First-principles data

r²SCAN+rVV10 gives Ba2Zn2Sb3As in P4mm a volume per atom of 28.4 Å^3/atom.

r²SCAN+U predicts that triclinic Na₅Fe₃O₈ in P-1 has a volume per atom of 10.6 Å^3/atom.

r²SCAN+rVV10 gives triclinic Sn₂Ta₂O₃F₈ in P-1 a volume per atom of 14.8 Å^3/atom.

r²SCAN+rVV10 gives monoclinic NaH₂AsO₄·H₂O in P2₁/m a volume per atom of 10.0 Å^3/atom. As measured, NaH2AsO4·H2O (P21/m) has a volume of 10.66 Å³/atom (diffraction).

HSE06 predicts that orthorhombic KBa₂Ta₃O₁₀ in Amm2 has a volume per atom of 14.3 Å^3/atom.

PBE gives orthorhombic CsAgS in Cmcm a volume per atom of 43.4 Å^3/atom.

r²SCAN predicts that orthorhombic Nd₂O₃ (neodymium sesquioxide) in Cmc2₁ has a volume per atom of 15.8 Å^3/atom. When Nd2O3 (P321) is measured, the volume is 15.35 Å³/atom (diffraction).

r²SCAN gives orthorhombic ThSe₃ (thorium triselenide) in Pnma a volume per atom of 30.3 Å^3/atom.

r²SCAN predicts that tetragonal Ag₅BeF₄ in P4/n has a volume per atom of 14.9 Å^3/atom.

r²SCAN gives orthorhombic SrZr₂SnS₆ in Pmc2₁ a volume per atom of 23.3 Å^3/atom.

r²SCAN+U predicts that monoclinic Ca₄Co₄O₉ in P2/m has a volume per atom of 12.8 Å^3/atom.

r²SCAN predicts that tetragonal Na₃PaF₈ (sodium octafluoroprotactinate) in I4/mmm has a volume per atom of 13.3 Å^3/atom. As measured, it has a volume of 13.79 Å³/atom (diffraction).

r²SCAN+rVV10 predicts that Zr2Te3Cl4 in P1 has a volume per atom of 30.7 Å^3/atom.

r²SCAN+rVV10 gives Cs2AgBiCl6 double perovskite in Fm-3m a volume per atom of 30.8 Å^3/atom. In the lab, it shows a volume of 31.43 Å³/atom (293 K, diffraction).

r²SCAN+rVV10 gives Cs4SnF6 in Imm2 a volume per atom of 25.8 Å^3/atom.

r²SCAN predicts that Na2O2 in Pa-3 has a volume per atom of 13.4 Å^3/atom. Experiment gives Na2O2 (P-62m) a volume of 12.40 Å³/atom (diffraction).